First-principles data

L-Mg2NF, temperature: 300
functional: Boltzmann equation in PET-MAD, on a structure that the potential relaxed and DFT didn't
MLIP-BTE ⟨κ_lat⟩ at room temperature: 17.78 W/(m·K)
lattice thermal conductivity (LTC) along the highest-LTC direction, MLFF-based BTE, 300 K: 20.14 W/(m·K)
LTC in the most thermally resistive direction at room temperature from the phonon Boltzmann equation with MLIP force constants: 13.05 W/(m·K)
max-to-min anisotropy ratio of the phonon thermal conductivity at room temperature from BTE calculations with a machine-learned force field: 1.54
direction-averaged LTC in the isotopically pure limit at room temperature (MLP-based phonon BTE): 18.21 W/(m·K)
phonon ⟨Γ/ω⟩ at room temperature (MLIP, BTE): 1.8 %

Rh2CsP2 [I4/mmm, no. 139], element: Rh
functional: r2SCAN
mean Rh 3d5/2 core-level shift due to screening: 0.25 eV

Sc2LuLaO6 [Pmc2_1, no. 26]
functional: r2SCAN
net magnetic moment μ: 0.0 μB per atom

IrCaAs [P2_13, no. 198]
functional: r2SCAN
degree of current spin polarization (negative when minority-spin dominated): 0.0 %

Cd2Mg4Ba3As6 [P31m, no. 157], temperature: 300, bands: hse06, carriers: electrons, doping: 19
functional: derived from HSE06 and from r²SCAN's bands fitted to HSE06's (with spin-orbit coupling)
bandgap calculated with spin–orbit coupling (SOC): 1.50 eV

Th2SrBaN4 [P6_3/mmc, no. 194]
functional: HSE06
calculated minimum direct band gap: 1.67 eV
bandgap calculated with spin–orbit coupling (SOC): 1.37 eV

Al2CaGe2 [P-3m1, no. 164]
functional: r2SCAN
net magnetic moment μ: 0.0 μB per atom

TlTe2 [P-3m1, no. 164]
functional: r²SCAN+rVV10
density: 8.15 g/cm³
formation energy ΔEcp relative to the most competing phases: 174 meV atom⁻¹
cohesive energy per atom: 2.47 eV atom⁻¹
electronic density of states at the Fermi level N(EF): 0.59 per eV per atom

Cd2SbI [I-42d, no. 122]
functional: DD-r²SCANH with spin-orbit coupling
Eg^dir − Eg (DD-r2SCANH): 0.00 eV

Zr7Zn [Cmm2]
functional: PBEsol
minimum plasma frequency over all directions: 1.64 eV
largest principal plasma frequency: 2.57 eV
vF (rms): 1.79 10⁵ m/s
ρ × λ: 21.1 10⁻¹⁶ Ω m²
ρλ figure of merit along the optimum axis: 15.7 10⁻¹⁶ Ω m²
resistivity times electron mean free path along the axis where the product is largest: 31.7 10⁻¹⁶ Ω m²

KOCN [R3m]
functional: r2SCAN
highest zone-centre vibrational wavenumber excluding the longitudinal-optical (LO) shift: 2231 cm⁻¹
phonon frequency ω of the strongest Raman-active mode with 120 < ω < 400 cm⁻¹: 167 cm⁻¹
absolute Raman efficiency of the dominant line in the 120–400 cm⁻¹ window: 26.5 10⁻⁹ per cm and steradian
total Raman scattering efficiency in the 120–400 cm⁻¹ range (excluding LO modes): 28.0 10⁻⁹ per cm and steradian
Raman area ratio A_peak/A_total (strongest peak within 120–400 cm⁻¹ over full spectrum): 10 %

Ag3VO4 [P-43n]
functional: r2SCAN
average volume per atom: 14 Å3/atom
experimental value: Ag3VO4 (C2/c): volume = 14.58 Å³/atom (100 K, diffraction)

K2Lu2HfO6 [C2/m]
functional: r²SCAN+rVV10
lowest optical phonon frequency at Γ: 82 cm⁻¹
maximum phonon frequency ω_max at Γ (with NAC): 603 cm⁻¹

Ra2YPaO6 [Fm-3m]
functional: r2SCAN
remark: or more
electron effective mass: 50.00 m_e

Cu2OF3 [P-1]
functional: r2SCAN
net magnetic moment μ: 0.2 μB per atom

zirconium ditelluride [P6_3mc, no. 186]
functional: r²SCAN+D4
ΔEf: -1.1 eV atom⁻¹
experimental value: ZrTe2 (P-3m1): formation enthalpy = -294.1 kJ/mol (powder, 298.15 K, fluorine combustion calorimetry)

Ga2MgSe2S2 [R-3m, no. 166]
functional: r²SCAN+rVV10
density: 4.14 g/cm³
cohesive energy per atom: 3.70 eV atom⁻¹

FeTlO2 [I-42d, no. 122]
functional: r²SCAN+rVV10
average volume per atom: 16 Å3/atom

Al2Pt3La [P6/mmm, no. 191]
functional: r2SCAN
lowest optical phonon frequency at Γ: 18 cm⁻¹
highest zone-centre vibrational wavenumber excluding the longitudinal-optical (LO) shift: 371 cm⁻¹

Zn3MgSr2 [P-6m2, no. 187]
functional: r2SCAN
density: 4.05 g/cm³
formation energy ΔEcp relative to the most competing phases: 56 meV atom⁻¹
cohesive energy per atom: 1.78 eV atom⁻¹
electronic density of states at the Fermi level N(EF): 0.73 per eV per atom

K4ZnPF3 [P63/mmc]
functional: r²SCAN+rVV10 with independent particles and HSE06's gap, at long wavelengths
independent-particle birefringence Δn in the long-wavelength limit: 0.279
independent-particle refractive index in the long-wavelength limit: 1.89

CaLi2Te2 [P-3m1, no. 164]
functional: r2SCAN
density: 3.84 g/cm³
formation energy ΔEcp relative to the most competing phases: 1 meV atom⁻¹
cohesive energy per atom: 3.44 eV atom⁻¹

NbSiAs [P4/nmm, no. 129]
functional: PET-OMAD, quasi-harmonic to first order (on a structure that the potential relaxed and DFT didn't)
MLIP-predicted CLTE at room temperature, averaged over the three axes: 10.0 ppm/°C
linear thermal expansivity α averaged over 300–1000 K with a machine-learned force field: 10.8 ppm/°C
thermodynamic Grüneisen parameter at room temperature computed with a machine-learned interatomic potential: 1.84
a-axis CTE at room temperature (MLIP): 10.5 ppm/°C
linear thermal expansivity parallel to b at room temperature (machine-learned force field): 10.5 ppm/°C
thermal expansion coefficient along the c axis at room temperature from a machine-learned potential: 9.0 ppm/°C

potassium iodate [Pna2_1, no. 33]
functional: r²SCAN, of the electrons alone, at long wavelengths
refractive index: 1.804
Δn: 0.091
experimental value: KIO3 (triclinic, P1): refractive index = 1.7 (single crystal, at 500 nm, least principal value)